DFT results

When hafnium zirconate (I-4m2, no. 119) is calculated with PBE, the VRH shear modulus G is 41.99 GPa, the VRH-averaged elastic modulus E is 116.9 GPa, the C11 is 330.4 GPa, the C12 is 104.2 GPa and the C13 is 138.5 GPa. We ran PBE on GdAlO3 (R-3c) and found that its magnetic moment is 1.40 μB per atom. When Li2GaAlO4 (C2/m) (+1% biaxial strain in the (001) plane) is calculated with PBE0@PBE, the computed band gap is 6.91 eV. We ran RPBE on cubic chromium(III) nitride (remark: not the ground state) and found that its density of electronic states g(E) within roughly 0.2 eV on either side of the Fermi level is 0.960 states/eV per atom, its average vF is 2.181 10⁵ m/s, its near-EF spin polarization is 75.74 %, its VRH shear modulus G is 115.7 GPa, its VRH-averaged elastic modulus E is 292.5 GPa and its C11 is 376.1 GPa. As measured, it has a Young's modulus of 400 GPa (298 K). As measured, CrN (Fm-3m) has a C11 of 540 GPa (film, X-ray diffraction strain analysis of a polycrystalline coating). We ran mBJ on manganese(IV) oxide (P42nm, no. 102) (uniaxially strained by +0.5% along [110]) and found that its magnetic moment is 0.00 μB per atom. When YNi2Si2 (I4/mmm, no. 139) (pressure: 8 GPa) is calculated with PW91, the average volume per atom is 14.4 Å³ per atom. Experiment gives YNi2Si2 (I4/mmm) at ambient pressure a volume of 14.97 Å³/atom (diffraction). We ran GFN1-xTB (tight binding) on TiMo2SnSe8 (C2/m, no. 12) (remark: doubtful: it relaxed to a cell whose proportions differ from the given one's by over 8%; without LO-TO splitting) and found that its top zone-centre optical mode is 253 cm⁻¹. When dibismuth tritelluride (R-3m, no. 166) (+2% (0001) biaxial strain, out-of-plane dimension fixed) is calculated with LDA (remark: doubtful: the gap is so narrow that the bands may be crossed or inverted), the computed band gap is 0.14 eV. As measured, unstrained Bi2Te3 (R-3m) has a band gap of 0.15 eV (0 K). We ran WC on In2AsP (P-4m2, no. 115) and found that its E_f is -0.20 eV per atom. When InNO4 (P3221, no. 154) (under uniaxial strain of -3% in the [11-20] direction, other dimensions fixed) is calculated with HSE06@PBE, the computed band gap is 3.45 eV. When GaAlP2 (P3m1, no. 156) (pressure: 8 GPa) is calculated with PBEsol, the lowest Γ-point phonon frequency excluding acoustic modes (imaginary reported as negative) is 62.60 cm⁻¹. We ran MACE-MPA-0 (machine-learned potential) on RuIr3O8 (R-3) (+1% biaxial strain in the (11-20) plane) and found that its average volume per atom is 10.3 Å³ per atom. When TiAlO3 (R3c, no. 161) is calculated with MACE-MPA-0 (machine-learned potential), the average volume per atom is 9.6 Å³ per atom. We ran HSE03 on CdCoF4 (Cmmm, no. 65) (FM) and found that its magnetic moment is 0.50 μB per atom. When Mg6ZnSe7 (R-3m, no. 166) is calculated with PBEsol+D3(BJ) (remark: doubtful: it includes the strain energy of another functional's geometry), the E_f is -1.14 eV per atom. We ran PET-MAD-S 1.6 (machine-learned potential) on Ga2PSb (R3m, no. 160) ((11-20) biaxial strain, ε = -1.2%) and found that its strain energy Es is 3.074 meV atom⁻¹ and its average in-plane stress (tensile positive) is -1.683 GPa. We ran PBE on CsLuSeTe (Pmm2) and found that its effective mass of electrons is 0.41 mₑ. We ran r2SCAN on Ni3GeSi2 (Pm) and found that its E_f is -0.31 eV per atom. When Zn2SiGeAs4 (Pc, no. 7) is calculated with MACE-MPA-0 (machine-learned potential), the VRH shear modulus G is 29.62 GPa, the VRH-averaged elastic modulus E is 77.80 GPa, the Poisson's ratio (Voigt–Reuss–Hill average) is 0.313, the aggregate compressional wave velocity VP is 4.769 km/s, the vt (polycrystal) is 2.486 km/s and the Debye temperature from elastic constants is 291.2 K. We ran PET-MAD-S 1.6 (machine-learned potential) on PbGeMoO6 (P312) and found that its C44 is 37.18 GPa, its Poisson's ratio (Voigt–Reuss–Hill average) is 0.329, its aggregate compressional wave velocity VP is 4.939 km/s, its vt (polycrystal) is 2.495 km/s and its Debye temperature from elastic constants is 350.0 K. When calcium titanium trioxide (R3m, no. 160) is calculated with PBEsol+U, the average volume per atom is 11.6 Å³ per atom. Experimentally, CaTiO3 (Pnma) has a volume of 11.18 Å³/atom (diffraction). We ran PBE on SnTe2O6 (Pa-3, no. 205) and found that its average volume per atom is 17.8 Å³ per atom. When TiSiC2 (P3m1, no. 156) is calculated with PBEsol, the average volume per atom is 11.5 Å³ per atom. When high-temperature hexagonal CsCuCl3 (P63/mmc) is calculated with PET-OMat-S (machine-learned potential), the average volume per atom is 27.9 Å³ per atom. Experimentally, CsCuCl3 (P6122) has a volume of 26.94 Å³/atom (diffraction).